DFT results

With r2SCAN+rVV10, we obtain for Y3Th5Ru8 (Pm-3m, No. 221) a volume of 21.1 Å³ per atom.
With r2SCAN meta-GGA, we obtain for Sr3GdRhO6 (R-3c) a volume of 14.4 Å³ per atom.
Calculations on Yb2Th8Co5Ni3 (Pmm2, No. 25) with r2SCAN+rVV10 yield a volume of 21.7 Å³ per atom.
With r2SCAN+rVV10, we obtain for monoclinic As2Se3 a volume of 26.1 Å³ per atom. When it is measured, the volume is 25.93 Å³/atom (diffraction).
Calculations on Pb6BeI14 (R3) with r2SCAN+rVV10 yield a volume of 42.4 Å³ per atom.
Calculations on BeCo2O4 (P6_3mc, No. 186) with r2SCAN meta-GGA yield a volume of 8.1 Å³ per atom.
Calculations on UMoO6 (P-1, No. 2) with r2SCAN+rVV10 yield a volume of 14.4 Å³ per atom. Experimentally, UMoO6 (P21/c) has a volume of 16.21 Å³/atom (diffraction).
With r2SCAN meta-GGA, we obtain for PrPd2Ga (Pnma) a volume of 19.4 Å³ per atom.
Calculations on CsCoSn4 (I4/mcm, No. 140) with GGA-PBE yield a volume of 31.6 Å³ per atom.
Calculations on GdPt3 (P6_3/mmc, No. 194) with r2SCAN meta-GGA yield a volume of 17.6 Å³ per atom. In the lab, GdPt3 (Pm-3m) shows a volume of 17.12 Å³/atom (diffraction).
With r2SCAN meta-GGA, we obtain for SmPt2Si2 (I4/mmm, No. 139) a volume of 17.5 Å³ per atom.
With GGA-PBEsol, we obtain for zircon-type DyVO4 a volume of 13.1 Å³ per atom. In the lab, it shows a volume of 13.42 Å³/atom (diffraction).
With r2SCAN meta-GGA, we obtain for Ta6Be2B10H (P-62m) (no spin) a volume of 9.0 Å³ per atom.
Calculations on BaOs2Al9 (P6/mmm, No. 191) with r2SCAN meta-GGA yield a volume of 19.6 Å³ per atom.
Calculations on Mo2N3 (P-6m2, No. 187) with r2SCAN+rVV10 yield a volume of 9.7 Å³ per atom.
With r2SCAN meta-GGA, we obtain for Nb3WB4 (Amm2, No. 38) a volume of 11.1 Å³ per atom.